* CsKNa2Zn4P4 (space group I4mm): M06-SX calculated band gap 1.05 eV
* C17H22B10 (space group P-1), under an applied pressure of 1.5 GPa: rVV10 volume 8.3 Å³ per atom; vs expt.: C17H22B10 (P-1) at ambient pressure: volume = 9.63 Å³/atom (293 K, diffraction)
* Mg3In2Pb3 (space group Immm): PET-OMAD-S (machine-learned potential) bulk modulus 41 GPa
* Hf2SnSe6 (space group C2/m), constrained to the Ti2SnSe6 lattice: HSE06 calculated smallest direct gap 1.091 eV
* Ti2SnPtS8 (space group P3m1), (0001) in-plane biaxial strain of -1.6%: r²SCAN+rVV10 volume 19.9 Å³ per atom
* yuanjiangite (AuSn): PBEsol elastic Debye temperature 168.9 K
* TiNi2Si6 (space group P-3m1), -1% biaxial strain in the (0001) plane: MACE-MPA-0 (machine-learned potential) energy relative to the unstrained cell 2.192 meV/atom, mean in-plane stress, positive in tension -2.422 GPa
* PtPdNi2SiGe3 (space group Pm), -0.8% uniaxial deformation along [001]: r2SCAN density of states within about 0.2 eV of the Fermi level 0.306 states/eV per atom, energy relative to the unstrained cell 0.408 meV/atom, uniaxial stress, positive in tension -1.200 GPa
* Mg2Sc2Li (space group I4/mmm): PBEsol bulk modulus 44 GPa
* Ba2Mg4GaSn3 (space group P-4m2): LDA (remark: doubtful: it includes the strain energy of another functional's geometry) formation energy -0.49 eV per atom
* Ta3Mo5 (space group Imm2): EAM (force field) lowest optical phonon at the zone centre (negative if imaginary) 84.02 cm⁻¹
* SmCo2P2 (space group I4/mmm), +1.6% uniaxial deformation along [001]: BEEF-vdW volume 15.0 Å³ per atom
* WHfS2Te2 (space group P-3m1): r²SCAN+D3(BJ) lattice constant a 3.315 Å, lattice constant c 28.03 Å, density 8.485 g/cm³, mean distance to the nearest neighbour 2.669 Å, shortest distance from Hf to its first shell of neighbours 2.898 Å, longest distance from Hf to its first shell of neighbours 2.899 Å
* Ba2MnZnO2SeS (space group P3m1), AFM, alternating (0001) planes: GW (G0W0@r²SCAN) calculated smallest direct gap 1.943 eV
* Fr3KBr4 (space group Cmmm): PBEsol electron effective mass 0.33 electron masses
* MnFe5Al6 (space group P4/mmm): PBEsol lattice constant a 2.856 Å, lattice constant c 17.37 Å, density 5.816 g/cm³, mean distance to the nearest neighbour 2.472 Å, shortest distance from Al to its first shell of neighbours 2.448 Å, longest distance from Al to its first shell of neighbours 2.856 Å
* Fe2IrB3 (space group R32): PET-OMat-S (machine-learned potential) shear modulus (Hill average) 143.2 GPa, Young's modulus (Hill average) 367.8 GPa, elastic constant C11 407.7 GPa, elastic constant C12 184.0 GPa, elastic constant C13 213.6 GPa, elastic constant C33 554.8 GPa
* Ca5MgTe5S (space group Cm): BEEF-vdW (remark: doubtful: it includes the strain energy of another functional's geometry) formation energy -1.59 eV per atom
* Sn2GeTeSe3 (space group P1), P1 ordered phase, 42% dissimilar pairs: BEEF-vdW (remark: doubtful: it includes the strain energy of another functional's geometry) formation energy -0.23 eV per atom
* Y2Cu3Al (space group R-3m): r2SCAN formation energy -0.31 eV per atom
* TaRh2Al5 (space group I4/mmm): HSE06 lowest optical phonon at the zone centre (negative if imaginary) 111.1 cm⁻¹
* Pd9AgBi2 (space group P4/mmm), under an applied pressure of 4 GPa: HSE06 volume 16.1 Å³ per atom
* ordered Ti3Te0.5S0.5 (space group Pm): HSE06 (remark: doubtful: it includes the strain energy of another functional's geometry) energy relative to the Amm2 order with 0% unlike pairs 1.546 meV/atom
* VRhTe (space group F-43m): r2SCAN formation energy -0.33 eV per atom
* 2H-WS2: GFN1-xTB (tight binding) (remark: doubtful: it relaxed to a cell whose proportions differ from the given one's by over 8%) elastic constant C33 81.96 GPa, elastic constant C44 12.43 GPa, Poisson's ratio (Hill average) 0.256
* Ag2ZnO4 (space group Fd-3m): PBEsol (remark: doubtful: a missing or small moment may come from starting with too little spin, or none) density of states within about 0.4 eV of the Fermi level 1.028 states/eV per atom
* K5AgO2Po (space group P4/mmm): WC volume 29.6 Å³ per atom
* Ti2NiAl3 (space group R-3m), constrained to the Hf2NiAl3 lattice: PBEsol+SOC density of states within about 0.2 eV of the Fermi level 1.059 states/eV per atom, largest spin moment on one atom 0.411 μB, largest orbital moment on one atom, in size 0.006 μB
* Hf2LuCo9 (space group R-3m): PBEsol magnetic moment 0.75 μB per atom
* Fe4MnPd2Ni (space group P4/mmm): PBEsol magnetic moment 1.96 μB per atom
* Ta3VMoC5 (space group Cm): PET-OMat-S (machine-learned potential) formation energy -0.45 eV per atom
* ordered Si1.5Ge0.5C (space group Cm): r2SCAN (remark: doubtful: it includes the strain energy of another functional's geometry) formation energy 0.16 eV per atom